Calculated properties

* LuZn3Hf3F21 in C2/c, #15: PBE0 (remark: without LO-TO splitting) maximum zone-center phonon frequency (no LO-TO splitting) 656 cm-1
* columbite-type CaNb2O6: r2SCAN meta-GGA (remark: without LO-TO splitting) maximum zone-center phonon frequency (no LO-TO splitting) 906 cm-1; vs expt.: highest zone-centre phonon 904 cm⁻¹ (powder, FT-Raman at room temperature)
* Sc(OCN)(OH)2 in Ima2, #46: HSE06 hybrid DFT (remark: without LO-TO splitting) maximum zone-center phonon frequency (no LO-TO splitting) 3896 cm-1
* LiGa2TaN4 in Pc, #7: r2SCAN meta-GGA (remark: without LO-TO splitting) maximum zone-center phonon frequency (no LO-TO splitting) 846 cm-1
* CaNbO2N in Pmc21, #26: r2SCAN meta-GGA (remark: without LO-TO splitting) maximum zone-center phonon frequency (no LO-TO splitting) 934 cm-1
* Nb2Mo3O14 in P21/m, #11: r²SCAN+U (remark: without LO-TO splitting) maximum zone-center phonon frequency (no LO-TO splitting) 1036 cm-1
* Li2Ti3Pd2AuIn3 in I-4m2, #119: HSEsol (remark: without LO-TO splitting) maximum zone-center phonon frequency (no LO-TO splitting) 420 cm-1
* LiCaCuGeS4 in Pc, #7: r2SCAN meta-GGA (remark: without LO-TO splitting) maximum zone-center phonon frequency (no LO-TO splitting) 412 cm-1
* Ca2RuC6 in R-3m, #166: HSE06 hybrid DFT (remark: without LO-TO splitting) maximum zone-center phonon frequency (no LO-TO splitting) 1943 cm-1
* SrTi2O5 in Cmmm, #65: r2SCAN meta-GGA (remark: without LO-TO splitting) maximum zone-center phonon frequency (no LO-TO splitting) 679 cm-1
* Sb4BO6(BO3) in P21, #4: HSE06 hybrid DFT (remark: without LO-TO splitting) maximum zone-center phonon frequency (no LO-TO splitting) 1431 cm-1
* HfV2O7 in R-3: r²SCAN+U+rVV10 (remark: without LO-TO splitting) maximum zone-center phonon frequency (no LO-TO splitting) 1063 cm-1
* Ca3Zr2Ta2O12 in P-1: r2SCAN meta-GGA (remark: without LO-TO splitting) maximum zone-center phonon frequency (no LO-TO splitting) 867 cm-1
* Rb6BaSnNb6O21 in R3, #146: r2SCAN meta-GGA (remark: without LO-TO splitting) maximum zone-center phonon frequency (no LO-TO splitting) 830 cm-1
* cubic BAs in F-43m, #216: HSE06+D3 (remark: without LO-TO splitting) maximum zone-center phonon frequency (no LO-TO splitting) 739 cm-1; vs expt.: highest zone-centre phonon 698 cm⁻¹ (zinc blende, single crystal, 294 K, Raman spectroscopy)
* Hg4MoO5 in P2/c, #13: r²SCAN+rVV10 (remark: without LO-TO splitting) maximum zone-center phonon frequency (no LO-TO splitting) 911 cm-1
* Mg2B2O5 in P21/c, #14: r2SCAN meta-GGA (remark: without LO-TO splitting) maximum zone-center phonon frequency (no LO-TO splitting) 1558 cm-1
* Bi3NbO7 in C2221, #20: HSE06 hybrid DFT (remark: without LO-TO splitting) maximum zone-center phonon frequency (no LO-TO splitting) 846 cm-1
* rhombohedral BiI3: r²SCAN+D4 (remark: without LO-TO splitting) maximum zone-center phonon frequency (no LO-TO splitting) 138 cm-1
* CaCdF4 in I41/amd: r2SCAN meta-GGA (remark: without LO-TO splitting) maximum zone-center phonon frequency (no LO-TO splitting) 401 cm-1
* Hf3Zr4TiO16 in I-4m2, #119: r2SCAN meta-GGA (remark: without LO-TO splitting) maximum zone-center phonon frequency (no LO-TO splitting) 760 cm-1
* AgSbS2 in Cm, #8: HSE06 hybrid DFT (remark: without LO-TO splitting) maximum zone-center phonon frequency (no LO-TO splitting) 307 cm-1
* Cs2AuPO4 in C2/m, #12: r2SCAN meta-GGA (remark: without LO-TO splitting) maximum zone-center phonon frequency (no LO-TO splitting) 1110 cm-1
* BeGa2O4 in R-3, #148: r2SCAN meta-GGA (remark: without LO-TO splitting) maximum zone-center phonon frequency (no LO-TO splitting) 844 cm-1